DFT results

1. MgCoVO4 [Pnma]: r²SCAN maximum spin magnetic moment on a single atom 2.590 μB
2. magnesiochromite (MgCr2O4): r²SCAN (remark: not the ground state) maximum spin magnetic moment on a single atom 2.907 μB; vs measured: ordered moment 2.2 μB (spinel, for Cr)
3. RbVFeF7 [Cmcm]: PBE+U maximum spin magnetic moment on a single atom 3.790 μB
4. β-Cu2P2O7, lattice fixed to that of Mn2P2O7: HSE06 maximum spin magnetic moment on a single atom 0.829 μB
5. Hf2ZrVO8 [Cmmm]: HSEsol maximum spin magnetic moment on a single atom 0.984 μB
6. CaMnO2 [I41/amd]: GGA-PBE maximum spin magnetic moment on a single atom 4.168 μB
7. alpha-NaVO3 [C2/c]: PBE+U maximum spin magnetic moment on a single atom 0.000 μB
8. Gd3Co2Sn7 [P-1]: PBE+U maximum spin magnetic moment on a single atom 6.940 μB